Computed values

1. glaserite-type V2YK3O8: PBE+U magnetic moment 0.00 μB/atom
2. YCo4B [P6/mmm]: PBEsol magnetic moment 0.59 μB/atom [expt.: net moment = 0.47 μB/atom (with saturation not fully attained at 9 T, at a low temperature, by magnetisation measurements, on a polycrystal)]
3. WVS4 [P-6m2], +0.5% uniaxial strain along [1-100]: PBE+D3(BJ) magnetic moment 0.12 μB/atom
4. Cr2OSI2 [Pmm2], under an applied pressure of 3 GPa: r2SCAN magnetic moment 1.00 μB/atom